Computed values

formula & space group & system & functional & remark & result & observed \\
\hline
Al1 Cr1 O8 V2 & C2/m, #12 & - & HSE06, on the structure from r²SCAN+U & - & ε_inf 4.15 & - \\
N1 Ta1 V1 & P4/nmm, #129 & - & r²SCAN, from the Fermi surface & - & average plasma frequency 5.15 eV & - \\
F6 Mg1 Pt1 & R-3, #148 & - & r2SCAN & - & ΔHf -2.4 eV per atom & - \\
Al6 Co2 Ga3 Sr1 & P6/mmm, #191 & - & r2SCAN & - & magnetization M 0.0 μB per atom & - \\
Sr15LaBi12Br4 & Im-3m & - & LDA & - & bulk elastic modulus 35 GPa & - \\
Li3ScTiV3Co5Ge5 & P1 & - & r²SCAN+rVV10 & - & crystallographic density Dx 6.75 g/cm^3; cohesive energy (E_coh) 4.53 eV per atom & - \\
Hf1 N8 Ta1 Zr6 & Fm-3m, #225 & - & PBEsol & - & magnetization M 0.0 μB per atom & - \\
Al2SnO5 & P2/m & temperature: 300, grain: 1 & Boltzmann equation in r²SCAN & - & average lattice thermal conductivity at room temperature from the Boltzmann transport equation with r2SCAN 25.67 W m⁻¹ K⁻¹; lowest directional κL at room temperature (r2SCAN, phonon BTE) 14.87 W m⁻¹ K⁻¹; κL,max/κL,min at room temperature (r2SCAN, BTE) 2.71; mean relative phonon linewidth at room temperature (BTE, r2SCAN) 0.88 %; fractional contribution of intermode tunnelling to κph at room temperature from the phonon Boltzmann equation in r2SCAN 0.71 %; average lattice thermal conductivity at room temperature for a grain size of 1 nm (BTE, r2SCAN) 1.62 W m⁻¹ K⁻¹ & - \\
Cu1 H1 P1 Sr1 & P4/nmm, #129 & - & r²SCAN+rVV10 & - & volume per atom 16 Å^3/atom & - \\
Ta2W2Mo2C3N3 & Imm2 & - & r2SCAN & - & volume per atom 10 Å^3/atom & - \\
Mg4CuAg3Sb4 & I-4c2 & - & r²SCAN+rVV10 & - & ΔHf -0.3 eV per atom & - \\
B4 Ca1 N2 O1 Sc4 & P3m1, #156 & - & phonons alone in r²SCAN, at 300 K & - & electron MFP at room temperature (r²SCAN, incl. SOC correction if any) 13.9 nm; resistivity due to phonon scattering at room temperature, calculated with the r2SCAN functional and any correction for spin-orbit interaction 23.38 micro-ohm cm & - \\
Tl2In4GeSe8 & P21 & - & r²SCAN, at 0 K, by one route & - & spontaneous polarization Ps 2.9 μC cm⁻² & - \\
Be12 O15 Sn2 & P3m1, #156 & - & r2SCAN & - & bulk elastic modulus 189 GPa & - \\
K2 O3 Sn2 & R32, #155 & - & r²SCAN+rVV10 & - & bulk elastic modulus 36 GPa & - \\
Sr2SnO4 & P42/ncm & - & HSE06 & - & calculated Eg 4.6 eV & Sr2SnO4 (Cmce): optical gap 4.6 eV (roughly, at an unstated temperature, by optical absorption) \\
Hf1 O4 Ti1 & P2/c, #13 & - & r²SCAN with the gap of HSE06, with independent particles & - & film extinction coefficient at 365 nm 0.00; index of refraction of the film at 365 nm 2.37 & - \\
C1 Hg1 N2 & P2_1/c, #14 & - & r²SCAN+D4 & - & magnetization M 0.0 μB per atom & - \\
Al2 Ga2 Ge3 Os4 & P-4c2, #116 & (102) slab & r2SCAN & may be polar & surface energy 2.1 J/m^2 & - \\
BaGe2Te5 & P1 & - & r²SCAN+rVV10 & - & magnetization M 0.0 μB per atom & - \\
MoTc2Ga & P42/mmc & spin-orbit: if heavy & r2SCAN & - & logarithmic moment ω_log of the Eliashberg spectral function at the r2SCAN level, after any spin-orbit correction 19.9 meV; London magnetic penetration depth of the defect-free crystal (r2SCAN plus any SOC correction) 42 nm; clean-limit coherence length (r2SCAN, with any SOC correction) 249 nm; spread of the SC gap Δ(k) over the FS (r2SCAN, incl. any SOC correction) 69 %; r2SCAN λ⟨ω²⟩ with spin-orbit correction where applied 249 meV²; depairing critical current density in the clean limit 23 MA/cm² & - \\
O5 Rb2 Si2 & P2_1/c, #14 & - & HSE06 & - & calculated Eg 6.0 eV & - \\
M'-YTaO4 & P2/c, #13 & - & r2SCAN & - & magnetization M 0.0 μB per atom & - \\
Si1 Te1 Ti1 & P4/nmm, #129 & (001) slab & r²SCAN+rVV10 & - & surface energy 0.2 J/m^2 & - \\